| crystal | space group | case | theory | remark | theoretical minimum vertical band gap [eV] | lab value |
|---|---|---|---|---|---|---|
| cubic Br3CsPb | No. 221 | - | LDA | - | 1.146 | - |
| AlAs3Sb2 | No. 156 | - | RPBE | doubtful: it relaxed to a cell whose proportions differ from the given one's by over 8% | 0.587 | - |
| InN | - | - | mBJ | - | 0.839 | band gap = 0.7 eV (approximate) |
| BaO4Se | No. 216 | - | LDA | - | 3.321 | - |
| AgO4I | I-42m | +2% biaxial strain in the (001) plane, other dimensions held | HSE06+D3(BJ) | - | 2.439 | - |
| Cs2InAgCl6 double perovskite | Fm-3m | on the lattice of Cs2GdAgCl6 | PBEsol | - | 0.891 | - |
| CdHgS2 | No. 156 | same cell size and shape as HgZnS2 | PBEsol | - | 0.245 | - |
| Ca2InO6Ta | No. 123 | - | vdW-DF-cx | - | 2.735 | - |
| AlGa3O6 | R3 | - | PBEsol | - | 3.480 | Al0.5Ga1.5O3 (alloy, monoclinic beta, C2/m): band gap = 5.15 eV (film, XPS energy loss onset) |
| BiNbO8Si2 | No. 119 | uniaxial [001] strain of +1.5% | HSE06 | - | 1.991 | - |
| NaLiGa2Se4 | C2221 | on the lattice of NaLiAl2Se4 | PBEsol | - | 1.917 | - |
| SnSi11 | C2 | - | r2SCAN+rVV10 | - | 0.782 | - |
| Al2As3Ga2Sb | No. 6 | - | PBEsol | - | 0.570 | - |
| MoSSe | - | ultrathin sheet | HSEsol | - | 2.087 | - |
| MoS3SeW | No. 156 | applied [1-100]–[11-20] shear of +6.75% | GW (G0W0@LDA) | doubtful | 2.033 | - |
| O4TiZr | No. 119 | (001) in-plane biaxial strain of +2%, no out-of-plane cell relaxation | HSE06 | - | 3.994 | unstrained O4TiZr (alloy, Pbcn): band gap = 3.65 eV (diffuse reflectance at room temperature) |